First-principles data

- MnCo3Si4 [R3]: PBEsol+DMFT at 600 K with a fixed double counting magnetic-ion character at the poorer band edge in DMFT, set to 0 if gapless or if a wide band determines the gap 0.00 %, mean persistent Mn moment (DMFT) 0.48 Bohr magnetons
- Ir19P12Tm5 [P-62m]: r2SCAN mass density 14.94 g cm⁻³, ΔE vs. competing phases 2 meV atom⁻¹, density of states at the Fermi level 0.35 per eV per atom
- HgMgP4Sn2(103) surface [I-4]: r²SCAN+rVV10 (remark: may be polar) surface energy γ 0.85 J m-2
- PbZrO4 [P2/c]: PBEsol E_f -2.15 eV atom⁻¹
- Cl4P2(012) surface [P21/c]: r²SCAN+rVV10 surface energy γ 0.12 J m-2
- HgMgP4Si2 [I-4]: AMSET (on r²SCAN's bands) μ_e in the photovoltaic cell 208.5 cm²/Vs, hole mobility in the cell 55.2 cm²/Vs
- CoSeO4·5H2O [P-1]: r²SCAN+rVV10 (remark: the magnetic order is undecided) largest atom-resolved magnetic moment 2.59 Bohr magnetons, spontaneous magnetization 0.19 T, energy of the lowest non-ferromagnetic order relative to the ferromagnetic state 0.0 meV per magnetic atom
- BeHg3Se4 [I-42m]: r²SCAN+rVV10 modulus of rigidity 19 GPa, Young's modulus of elasticity 51 GPa
- P2Pd3Ra [C2/m]: r2SCAN volume 19.2 Å^3/atom
- Cs2CoF5 [P4/mmm], (111) surface: r2SCAN surface energy γ 0.27 J m-2
- GaPS2Se2 [P222]: G₀W₀@r²SCAN theoretical direct–fundamental quasiparticle gap difference (G₀W₀, electron–hole interaction neglected) 0.27 eV
- Ag2BeSiTe4 [I-4]: a search for surface states (r²SCAN) (remark: a learned potential puts a cut that couldn't be used 0.06 J/m² lower) theoretical surface bandgap E_g 0.55 eV
- In2Te4Zn [I-4]: derived from the RPA on the volume (on r²SCAN's orbitals) ρ_RPA 5.73 g cm⁻³; vs observed: density = 5.83 g/cm³ (defect chalcopyrite)
- beta-MgMoO4 [C2/m]: evGW0 from r²SCAN E_g^dir (evGW₀) 6.95 eV; vs observed: band gap = 4.97 eV (single crystal, optical absorption edge)
- Sr2(CN2)Cl2 [C2/m]: HSE06 theoretical bandgap energy 5.54 eV
- Be2MgN2 [P-3m1]: the RPA on the volume (on r²SCAN's orbitals) V_RPA 7.58 Å^3/atom; vs observed: volume = 7.70 Å³/atom (diffraction)
- S2SeTa2 [P21/m]: r2SCAN compression modulus 88 GPa
- RbLiMoO4 [Cc]: the RPA on the volume (on r²SCAN's orbitals) V_RPA 18.03 Å^3/atom
- TbCr4Al8 [I4/mmm], (001) surface: r2SCAN surface energy γ 1.73 J m-2
- Cs3H7Mg2 [I4/mmm]: r2SCAN magnetization M 0.00 μB per atom
- Na2Pb3S4 [C2/c]: r²SCAN+rVV10 mass density 4.66 g cm⁻³, ΔE vs. competing phases 107 meV atom⁻¹, cohesive energy 3.41 eV atom⁻¹
- GeIn2Se [I-42d]: r2SCAN magnetization M 0.00 μB per atom
- HfNTiZn [Cmcm]: r2SCAN mass density 9.30 g cm⁻³, ΔE vs. competing phases -13 meV atom⁻¹, cohesive energy 5.51 eV atom⁻¹, density of states at the Fermi level 0.44 per eV per atom
- CrLiO4V [Imma]: the RPA on the spins' coupling (on r²SCAN+U's orbitals) FM stabilisation energy in the random-phase approximation (RPA) -16 meV per magnetic atom
- C3Ca2(010) surface [C2/m]: r²SCAN+rVV10 ionization potential (IP) 3.25 eV
- Ti2TaSi2 [P4/mbm]: r2SCAN magnetization M 0.00 μB per atom
- β-Li3O4P [Pmn21]: r2SCAN modulus of rigidity 46 GPa, Young's modulus of elasticity 115 GPa
- O2Sc [C2/m]: r²SCAN+rVV10 mass density 4.07 g cm⁻³, ΔE vs. competing phases 60 meV atom⁻¹, cohesive energy 6.50 eV atom⁻¹
- theta-Ni2Si(10-12) surface, non-spin-polarized: r2SCAN E_vac − E_F 4.97 eV; vs observed: Ni2Si (Pnma): work function = 4.9 eV
- B2Rh3Sc [P6/mmm]: r2SCAN (remark: the magnetic order is undecided) magnetization M 0.00 μB per atom
- AlBiO6Te [P312]: r2SCAN magnetization M 0.00 μB per atom
- Co4FeNi4 [P-3m1]: r2SCAN ferromagnetic stabilization energy at fixed geometry 17.6 meV per magnetic atom, Δ(E_AFM − E_FM) per +1% volumetric strain -0.30 meV per magnetic atom, (V_↑↑ − V_↑↓)/V_↑↓ -0.21 %, local moment size ratio m_FM/m_AFM 1.02